First-principles data

rMS-RPBEl predicts that a neutral oxygen interstitial defect in HfZr3Sb2As2 (P3m1) (32-atom supercell, elemental reference states) (remark: doubtful: it includes the strain energy of another functional's geometry) has an E_f of -1.55 eV.
DFT (r2SCAN) predicts that a neutral Pd-on-La antisite in La3IrPd2Sn3 (P-62m) (27-atom cell, from the pure elements) has an E_f of 2.93 eV.
BEEF-vdW gives the (010) surface of IrPdSi2 (Pmc21) (12.1 Å film) (remark: doubtful: it includes the strain energy of another functional's geometry) a surface formation energy of 1.80 J/m².
DFT-PBEsol gives a bismuth-for-sulfur substitution (next to 3 Pt) in a sheet of VPt3S2Se6 (1 out of 6) (remark: doubtful) a vacuum work function of 5.22 eV.
DFT-PBEsol predicts that potassium hexafluoroiridate(V) (R-3m) has a Voigt–Reuss–Hill shear modulus of 6.11 GPa, a Young's modulus E in the Hill approximation of 16.37 GPa, a C11 of 27.36 GPa, a C12 of 16.85 GPa, a C13 of 8.80 GPa and a C33 of 29.47 GPa.
DFT-PBEsol gives Zr5Te6 (P-3m1) a ΔH_f of -0.96 eV atom⁻¹.
hybrid DFT (HSE06) gives the (001) surface plane of BaHfSe3 (Cmcm) (d_slab = 5.2 Å) an average distance from each atom to its closest neighbor of 2.709 Å, a distance between the top and bottom atomic planes of the slab of 3.423 Å and a shortest interatomic distance d_min of 2.526 Å.
DFT (r2SCAN) predicts that the (11-20) surface plane of V2CoNi2Si4 (P3m1) (d_slab = 5.6 Å) (remark: doubtful) has an electronic density of states near the Fermi level (within about 0.2 eV) of 0.446 states/eV per atom, a spin polarization near the Fermi level of 11.66 % and a maximum site-projected spin moment of 2.179 μ_B.
DFT (r2SCAN) predicts that Nb3Al2C (P4132) has a ΔH_f of -0.58 eV atom⁻¹.
HSE06+D3(BJ) gives a freestanding sheet of Sb2SSeTe (C2/m) (3 monolayers) a conduction band minimum below the vacuum level of 4.65 eV.
HSE12s gives the (100) surface plane of In3Al2N2P3 (Imm2) (d_slab = 3.8 Å) a conduction band minimum below the vacuum level of 3.86 eV.
As measured, MgZn2O3 (alloy, P63mc) has a band gap of 3.99 eV (film, optical transmission). hybrid DFT (HSE06) gives a neutral hydrogen interstitial defect in MgZn2O3 (P-3m1) (supercell size: 48 atoms) a calculated maximum bandgap in the neighbourhood of the Fermi energy of 2.921 eV and a calculated ε(lowest unoccupied) − ε(highest occupied) of 0.000 eV.
hybrid DFT (HSE06) gives a ruthenium-for-osmium substitution in OsSbTe (P21/c) (1 out of 16) (remark: doubtful: it includes the strain energy of another functional's geometry) an energy of substitution of -0.75 eV.
HISS predicts that a (110) slab of platinum silicide (slab thickness of about 8 Å) has a vacuum work function of 4.97 eV.
DFT (r2SCAN) predicts that the (010) surface plane of V9Ir (C2/m) (d_slab = 8.4 Å) has a surface formation energy of 2.83 J/m².
r2SCAN+SOC predicts that a hafnium-for-tantalum substitution in Ta2WGe3Si3 (C2) (1 out of 6) has an electronic density of states near the Fermi level (within about 0.4 eV) of 0.275 states/eV per atom.